GFN1-xTB (tight binding) run on trigonal W2S3Se [P3m1], uniaxially strained by +1% along [11-20] finished: V/N = 17.6 Å^3/atom
LDA run on CaMg2AsBi [P3m1] finished: V/N = 25.5 Å^3/atom
PBEsol run on rhombohedral CoPt2Cu2 [R3m], uniaxially strained by -3% along [11-20] finished: V/N = 12.8 Å^3/atom
PBEsol run on cubic Co3Fe [Pm-3m] finished: V/N = 10.6 Å^3/atom
PBE run on B3 MgTe finished: V/N = 34.5 Å^3/atom [experiment: MgTe (P63mc): volume 33.00 Å³/atom (diffraction)]
PET-OMat-S (machine-learned potential) run on trigonal Be2Zn2S3Se [P3m1] finished: V/N = 18.1 Å^3/atom
PET-OMAD-S (machine-learned potential) run on monoclinic Nb2TiRe [P2/m], (001) biaxial strain, ε = -1.2% finished: V/N = 16.0 Å^3/atom
PBE run on rhombohedral Ti2Ni2GaP [R3m] finished: V/N = 14.6 Å^3/atom
PET-OMAD-S (machine-learned potential) run on white tin (Sn) finished: V/N = 26.8 Å^3/atom [experiment: volume 27.06 Å³/atom (298 K, diffraction)]
PBE run on tetragonal Sn2CO2 [I-4m2], at 1.5 gigapascals finished: V/N = 14.7 Å^3/atom
r2SCAN run on rhombohedral MoCoSi4 [R-3m], at 10 gigapascals finished: V/N = 13.4 Å^3/atom
r²SCAN+D3(BJ) run on hexagonal Al4N3P [P-6m2] finished: V/N = 18.0 Å^3/atom